[r2SCAN+rVV10] (XeF2)(N2O4) (P-1): Pugh's ratio B/G = 1.63, longitudinal sound velocity = 2.85 km/s, S-wave velocity VS = 1.65 km/s, average sound velocity = 1.84 km/s, TD = 221 K, amorphous limit of the lattice thermal conductivity = 0.56 W/m-K
[r2SCAN meta-GGA] Ca2Pd4Ga5 (Fmmm) (remark: metallic, and in good metals electrons carry most of the heat): Pugh's ratio B/G = 2.34, longitudinal sound velocity = 4.58 km/s, S-wave velocity VS = 2.39 km/s, average sound velocity = 2.67 km/s, TD = 301 K, amorphous limit of the lattice thermal conductivity = 0.74 W/m-K
[r2SCAN meta-GGA] Ag4TeS4 (I4/m) (remark: metallic, and in good metals electrons carry most of the heat): Pugh's ratio B/G = 9.78, longitudinal sound velocity = 3.39 km/s, S-wave velocity VS = 1.02 km/s, average sound velocity = 1.16 km/s, TD = 120 K, amorphous limit of the lattice thermal conductivity = 0.37 W/m-K
[r2SCAN meta-GGA] Mg2NiIr (Fm-3m) (remark: metallic, and in good metals electrons carry most of the heat): Pugh's ratio B/G = 2.01, longitudinal sound velocity = 4.94 km/s, S-wave velocity VS = 2.70 km/s, average sound velocity = 3.01 km/s, TD = 370 K, amorphous limit of the lattice thermal conductivity = 0.98 W/m-K
[r2SCAN meta-GGA] RhPd2Au (R-3m) (remark: metallic, and in good metals electrons carry most of the heat): Pugh's ratio B/G = 2.92, longitudinal sound velocity = 4.39 km/s, S-wave velocity VS = 2.13 km/s, average sound velocity = 2.39 km/s, TD = 287 K, amorphous limit of the lattice thermal conductivity = 0.78 W/m-K
[r2SCAN meta-GGA] ZrRuP (Pnma) (remark: metallic, and in good metals electrons carry most of the heat): Pugh's ratio B/G = 1.92, longitudinal sound velocity = 6.80 km/s, S-wave velocity VS = 3.77 km/s, average sound velocity = 4.20 km/s, TD = 504 K, amorphous limit of the lattice thermal conductivity = 1.3 W/m-K [lab value: Debye temperature 454 K (calorimetric, low-temperature specific heat)]
[r2SCAN meta-GGA] LaScGe2O7 (C2): Pugh's ratio B/G = 2.49, longitudinal sound velocity = 6.24 km/s, S-wave velocity VS = 3.19 km/s, average sound velocity = 3.58 km/s, TD = 445 K, amorphous limit of the lattice thermal conductivity = 1.2 W/m-K
[r2SCAN meta-GGA] Ni8GaAs2 (Immm) (remark: metallic, and in good metals electrons carry most of the heat): Pugh's ratio B/G = 2.79, longitudinal sound velocity = 5.61 km/s, S-wave velocity VS = 2.77 km/s, average sound velocity = 3.11 km/s, TD = 408 K, amorphous limit of the lattice thermal conductivity = 1.2 W/m-K
[r2SCAN meta-GGA] La3IrIn3Ge2 (P-62m) (remark: metallic, and in good metals electrons carry most of the heat): Pugh's ratio B/G = 1.60, longitudinal sound velocity = 4.19 km/s, S-wave velocity VS = 2.45 km/s, average sound velocity = 2.71 km/s, TD = 278 K, amorphous limit of the lattice thermal conductivity = 0.60 W/m-K
[r2SCAN meta-GGA] Y5As4S (I4/m) (remark: metallic, and in good metals electrons carry most of the heat): Pugh's ratio B/G = 1.43, longitudinal sound velocity = 5.52 km/s, S-wave velocity VS = 3.32 km/s, average sound velocity = 3.67 km/s, TD = 379 K, amorphous limit of the lattice thermal conductivity = 0.81 W/m-K
[r2SCAN meta-GGA] CsYMo2O8 (P2/c): Pugh's ratio B/G = 2.49, longitudinal sound velocity = 3.58 km/s, S-wave velocity VS = 1.83 km/s, average sound velocity = 2.05 km/s, TD = 242 K, amorphous limit of the lattice thermal conductivity = 0.63 W/m-K
[r2SCAN meta-GGA] La7Hf (Fm-3m) (remark: metallic, and in good metals electrons carry most of the heat): Pugh's ratio B/G = 2.06, longitudinal sound velocity = 2.55 km/s, S-wave velocity VS = 1.38 km/s, average sound velocity = 1.54 km/s, TD = 142 K, amorphous limit of the lattice thermal conductivity = 0.28 W/m-K